Computed values

With r2SCAN, we obtain for T2-MgAl2C2 in P-3m1 a calculated min. direct gap of 3.39 eV.
Calculations on KSrSiTe3 in Cmce with HSE06 yield a calculated min. direct gap of 2.81 eV and a bandgap calculated with spin–orbit coupling (SOC) of 2.60 eV.
Calculations on Be2MgCl6 in No. 43 with HSE06 yield a calculated min. direct gap of 7.37 eV.
With HSE06, we obtain for GaSCl in No. 158 a calculated min. direct gap of 3.95 eV.
With HSE06, we obtain for Sn3Dy4O12 in No. 2 (remark: 4f levels left out) a calculated min. direct gap of 4.49 eV.
With HSE06, we obtain for SnK2O2 in No. 2 a calculated min. direct gap of 2.24 eV and a bandgap calculated with spin–orbit coupling (SOC) of 2.24 eV.
With HSE06, we obtain for 4H-SiC in No. 186 a calculated min. direct gap of 4.37 eV. Measurements on SiC (cubic, F-43m) find a smallest direct gap of 6.0 eV (300 K).
With HSE06, we obtain for Al2SiO5 in C2/c a calculated min. direct gap of 7.99 eV. Experiment gives Al2SiO5 (Pnma) a band gap of 9.1 eV (single crystal, XPS valence edge plus core-level electron energy loss onset).
With HSE06, we obtain for SbAsO3 in No. 9 a calculated min. direct gap of 4.64 eV.
Calculations on Sn2TeBr2 in No. 166 with HSE06+D3 yield a calculated min. direct gap of 1.51 eV, a bandgap calculated with spin–orbit coupling (SOC) of 1.37 eV, a mass density of 5.44 g/cc and an E_hull (compound itself excluded from the hull) of 59 meV per atom.
With HSE06, we obtain for TiAs2O5 in No. 4 a calculated min. direct gap of 4.81 eV and a mass density of 2.71 g/cc.
With r2SCAN, we obtain for VLiK2O4 in No. 12 a calculated min. direct gap of 4.43 eV.